Simulation summary

According to PBEsol, In3V3N8 in Pm has an E_f of -0.50 eV/atom.
According to LDA, Al2SbP in P-6m2 (remark: doubtful: it includes the strain energy of another functional's geometry) has an E_f of 0.30 eV/atom.
According to r2SCAN, La5Sb3 in P63/mcm has an E_f of -1.18 eV/atom. As measured, La5Sb3 (P63/mcm) has a formation enthalpy of -853.7 kJ/mol (300 K, direct-reaction isoperibol calorimetry).
At the PBE level, TiCoAl2 in Fm-3m shows an E_f of -0.29 eV/atom.
According to PBEsol, a sheet of SrBiTe2F has an E_f of -1.54 eV/atom.
At the r²SCAN+SOC level, In2Ga2NAs3 in R3m (remark: doubtful: it includes the strain energy of another functional's geometry) shows an E_f of -0.22 eV/atom.
According to PBE, tetragonal strontium hafnate in I4/mcm has an E_f of -3.32 eV/atom. As measured, SrHfO3 (Pnma) has a formation enthalpy of -426.26 kcal/mol (298 K).
At the PBE level, Pt3NiGeSi3 in Pm (remark: doubtful: it includes the strain energy of another functional's geometry) shows an E_f of -0.55 eV/atom.
At the rev-vdW-DF2 level, VReS2Te2 in P-6m2 (remark: doubtful: it includes the strain energy of another functional's geometry) shows an E_f of -0.34 eV/atom.
According to PW91, Ag2CuIn in P3m1 (remark: doubtful: it includes the strain energy of another functional's geometry) has an E_f of 0.14 eV/atom.
At the PBEsol level, Sr2HfSnO6 in I4/m (remark: doubtful: it includes the strain energy of another functional's geometry) shows an E_f of -2.87 eV/atom.
According to LAK, hexagonal Mg2Ni in P6222 (remark: doubtful: it includes the strain energy of another functional's geometry) has an E_f of -0.07 eV/atom. Experiment gives it a formation enthalpy of -51.9 kJ/mol.
According to PBE, TaSiC2 in P63mc has an E_f of 0.07 eV/atom.
At the WC level, AgAlPt2F12 in P-1 (remark: doubtful: it includes the strain energy of another functional's geometry) shows an E_f of -1.79 eV/atom.
According to PBE, In5GaSb6 in Pm has an E_f of -0.12 eV/atom.
At the AM05 level, Zn6SSe5 in P3m1 shows an E_f of -0.63 eV/atom.
According to SevenNet-l3i5 (machine-learned potential), MnZn3 in Pm-3m (remark: not the ground state) has an E_f of -0.04 eV/atom.
According to vdW-DF2, cadmium hafnate (CdHfO3) in R3c has an E_f of -2.83 eV/atom.
At the PBEsol level, La2ScTiO6 in Pm shows an E_f of -3.38 eV/atom.
According to LDA, Ti2RhGa in Pmmm (remark: doubtful: it includes the strain energy of another functional's geometry) has an E_f of -0.63 eV/atom.
According to PBE, CaHgPbSe3 in P-6 has an E_f of -0.50 eV/atom.
At the PBEsol level, Na2AuAlCl6 in P4/mmm shows an E_f of -1.20 eV/atom.
According to optB88-vdW, AuLi3 in P4/mmm (remark: doubtful: it includes the strain energy of another functional's geometry) has an E_f of -0.01 eV/atom.
According to PW91, HfMoCN in R3m (remark: doubtful: it includes the strain energy of another functional's geometry) has an E_f of -0.79 eV/atom.
According to PBE, SnPb3CGe3 in Cm has an E_f of 0.51 eV/atom.
At the PBE level, Ga7AlP8 in P-4m2 (remark: doubtful: it includes the strain energy of another functional's geometry) shows an E_f of -0.44 eV/atom.
At the LDA level, AuInI4 in P-3m1 shows an E_f of -0.51 eV/atom.
According to PBE+U, Y3Cr5GeO14 in P3 has an E_f of -2.71 eV/atom.
At the AM05 level, YTlO3 in R32 shows an E_f of -2.04 eV/atom.
At the PBEsol level, LuSi2NbO8 in I-4m2 (remark: doubtful: it includes the strain energy of another functional's geometry) shows an E_f of -3.00 eV/atom.
According to PBEsol, ZrSnSe2Te2 in P2/m (remark: doubtful: it includes the strain energy of another functional's geometry) has an E_f of -0.66 eV/atom.
At the PBEsol level, ScGaO3 in R32 shows an E_f of -2.73 eV/atom.